| Formula | Space group | Case | Method | Remark | Result | experiment |
|---|---|---|---|---|---|---|
| HfTiGe2Si2 | C2 | uniaxial strain ε = -1.6% along [001] | DFT-r2SCAN | - | longest distance from Ti to its first shell of neighbours 3.357 Å; mean transverse strain 0.335 % | - |
| hexagonal cadmium(II) telluride | P63mc | - | DFT-r2SCAN | without LO-TO splitting | highest zone-center phonon 143 cm-1 | CdTe (F-43m): highest zone-centre phonon 141 cm⁻¹ (Raman scattering) |
| N-phase sodium metaniobate | - | - | PET-OMAD-S (machine-learned potential) | - | bulk modulus 111 GPa | NaNbO3 (Pbcm): bulk modulus 157.5 GPa (298 K) |
| zinc-blende ZnS | F-43m | +3% biaxial strain in the (001) plane, other dimensions held | PBE+D3(BJ) | - | calculated band gap 1.87 eV | unstrained ZnS (cubic, F-43m): band gap 3.8 eV (single crystal) |
| ReMn5Pt2 | P4/mmm | (001) plane strained biaxially by -1.5% | SevenNet-l3i5 (machine-learned potential) | doubtful: it relaxed to a cell whose proportions differ from the given one's by over 8% | volume 13.5 Å³/atom | - |
| SnZr2CGe2 | I-4m2 | - | LAK | - | volume 24.8 Å³/atom | - |
| karrooite (MgTi2O5) | Cmcm | +1% biaxial strain in the (001) plane | rigid-ion Morse (force field) | - | volume 11.8 Å³/atom | unstrained MgTi2O5 (Cmcm): volume 11.37 Å³/atom (diffraction) |
| Ru3Rh | P-6m2 | - | DFT-PBEsol | - | bulk modulus 334 GPa | - |
| TiCuW2 | R3m | - | DFT-PBEsol | - | formation energy 0.33 eV/atom | - |
| Sr2TiPbO6 | I4/m | - | PBE+U | doubtful | hole mass (harmonic mean over directions) 2.575 m_e | - |
| WMoS2Se2 | P3m1 | uniaxial strain ε = +1% along [11-20] | GLLB-SC | doubtful | electron effective mass 0.55 m_e | - |
| FeIr3 | Pm-3m | - | DFT (LDA) | doubtful | mean Fermi velocity 5.612 10⁵ m/s; largest spin moment on one atom 0.000 μB | - |
| tetragonal strontium magnesium molybdenum oxide | - | - | r²SCAN+D3(BJ) | - | volume 12.2 Å³/atom | Sr2MgMoO6 (P-1): volume 12.29 Å³/atom (diffraction) |
| PdSeS | P21/c | -2.4% biaxial strain in the (010) plane | DFT-PBEsol | - | longest distance from Pd to its first shell of neighbours 2.419 Å; strain normal to the (010) plane 5.205 % | - |
| Cr6RuIrN2 | P4/mmm | (001) plane strained biaxially by +1% | DFT-PBE | - | density of states within about 0.2 eV of the Fermi level 1.311 states/eV per atom; energy relative to the unstrained cell 4.048 meV/atom; mean in-plane stress, positive in tension 5.833 GPa | - |
| Cs2RbNi2F9 | P63/mmc | - | PBE+U | - | largest spin moment on one atom 2.290 μB | - |
| ordered Mg0.5Zn0.5Se | P3m1 | - | PBEsol+U | - | elastic Debye temperature 244.9 K | - |
| cadmium monosulfide (CdS) | P63mc | lattice fixed to that of CdSe | DFT-r2SCAN | - | lowest optical phonon at the zone centre (negative if imaginary) 50.41 cm⁻¹ | - |
| PtPdSi2 | Pmn21 | -3% uniaxial strain along [100] | DFT (LDA) | - | density of states within about 0.2 eV of the Fermi level 0.239 states/eV per atom; energy relative to the unstrained cell 5.661 meV/atom; uniaxial stress, positive in tension -3.862 GPa | - |
| ordered GaTe0.5Se0.5 | P3m1 | under an applied pressure of 2 GPa | HSE06@PBE | - | calculated band gap 0.95 eV | GaTe0.5Se0.5 (alloy, monoclinic, C2/m): band gap 1.8 eV (nanostructure, photoluminescence) |
| Au2GaAlS4 | I-4 | at 4.5 GPa | DFT-PBE | - | volume 20.4 Å³/atom | - |
| ordered AlAs0.5Sb0.5 | R3m | - | DFT-PBE | - | hole mass (harmonic mean over directions) 0.182 m_e | - |
| Sr2MoCrO6 | P4/mmm | - | PET-OMat-S (machine-learned potential) | not the ground state | volume 12.7 Å³/atom | - |
| GeSiO4 | Cc | -2.4% biaxial strain in the (001) plane | DFT (LDA) | - | electron effective mass 0.62 m_e | - |